DFT results

- tetragonal lanthanum orthovanadate (#141): r2SCAN0 calculated energy gap 5.6 eV; vs experimental value: LaVO4 (monoclinic monazite, P21/c): band gap 3.4 eV (powder, 300 K, diffuse reflectance)
- gallium(I) chloride (#63), -0.8% uniaxial strain along [001]: B1WC calculated energy gap 1.2 eV
- Te4As3PCl4 (#156): HISS+SOC calculated energy gap 1.8 eV
- ordered Cd0.4Hg0.4Zn0.2Se (#8), on the lattice of Cd2Hg2ZnS5: revPBE0 calculated energy gap 1.8 eV
- 3R-molybdenum(IV) telluride (#160): GW (G₀W₀@HSE06) calculated energy gap 1.2 eV; vs experimental value: MoTe2 (P63/mmc): band gap 1.0 eV (indirect, bulk)
- chalcopyrite CuBSe2 (#122): HSE06 calculated energy gap 2.4 eV
- Co4Ni4AsP3 (I4mm), at 10 GPa: PBEsol+DMFT calculated energy gap 0.0 eV
- α-elemental tin, +6.75% shear strain between [110] and [001]: HSE12s calculated energy gap 0.0 eV; vs experimental value: unstrained Sn (Fd-3m): band gap 0 eV (at an unstated temperature)
- V2Ni intermetallic (#69), +2% biaxial strain in the (010) plane: r2SCAN calculated energy gap 0.0 eV
- K2MgH3F (Immm), +1% biaxial strain in the (001) plane: HSE06 calculated energy gap 4.7 eV
- chromium cobalt germanide CrCoGe (#194): HISS (remark: doubtful: it relaxed to a cell whose proportions differ from the given one's by over 8%) calculated energy gap 0.0 eV
- ordered MgVI1.5Br2.5 (#8): HLE17 (remark: not the ground state) calculated energy gap 2.2 eV
- InAg3 intermetallic (#47): HISS calculated energy gap 0.0 eV
- lanthanum titanium oxide La4Ti3O12 (#148), +0.75% biaxial strain in the (0001) plane: HSE06 calculated energy gap 4.5 eV; vs experimental value: La4Ti3O12 (R-3): optical gap 3.9 eV (at an unstated temperature, from a diffuse-reflectance Tauc plot, on a powder)
- lead zinc sulfide Pb4ZnS5 (#79), on the lattice of Pb4CdS5: HSE06 calculated energy gap 1.7 eV
- copper(I) tetracyanoborate (#215), -4.5% uniaxial strain along [001], other dimensions held: r2SCAN+D4 calculated energy gap 3.5 eV
- Ti3MoNi2 intermetallic (#123): HSE06 calculated energy gap 0.0 eV
- ordered ZnTe0.5Se0.5 (#8), +2.4% biaxial strain in the (001) plane, other dimensions held: HSE06 calculated energy gap 2.0 eV; vs experimental value: unstrained ZnTe0.5Se0.5 (alloy, F-43m): band gap 2.3 eV
- molybdenum tungsten nitride MoW2N6 (#21), at 1.5 GPa: r2SCAN+D3(BJ) calculated energy gap 1.0 eV
- lead niobium oxide Pb2NbO4 (#139): HSE06 calculated energy gap 0.0 eV
- tin zinc nitride Sn2ZnN (#12): HSE06 calculated energy gap 0.0 eV
- copper scandium zirconium oxide CuSc2ZrO (#123): HSE06 calculated energy gap 0.0 eV
- rock-salt SnTe (Fm-3m), -0.75% uniaxial strain along [001]: HISS calculated energy gap 0.3 eV; vs experimental value: unstrained SnTe (Fm-3m): band gap 0.18 eV
- Ag2Hf2NbPO10 (#5): r2SCAN+D3(BJ) calculated energy gap 3.0 eV
- 211 MAX phase vanadium aluminium carbide, -1.5% biaxial strain in the (11-20) plane, other dimensions held: HSE06 calculated energy gap 0.0 eV; vs experimental value: unstrained V2AlC (MAX phase, P63/mmc): band gap 0 eV (a metal, no gap)
- strontium titanium trioxide (#11), +1.5% uniaxial strain along [001]: HISS calculated energy gap 6.6 eV; vs experimental value: unstrained SrTiO3 (cubic perovskite, Pm-3m): band gap 3.2 eV
- K2MgCl2I2 (#139): HSE06 calculated energy gap 4.7 eV
- gallium mononitride: DD-r2SCANH calculated energy gap 3.5 eV; vs experimental value: band gap 3.39 eV (2H, direct)
- cubic dimagnesium silicide: r2SCAN0 calculated energy gap 1.3 eV; vs experimental value: band gap 0.77 eV (antifluorite, 0 K)
- Si6GeC5 (#157): r2SCAN calculated energy gap 1.9 eV
- silver manganese zirconium selenide Ag2MnZrSe4 (#42): HSE06 calculated energy gap 2.4 eV
- CdMg4S2Se3 (Imm2): HSE06 calculated energy gap 3.0 eV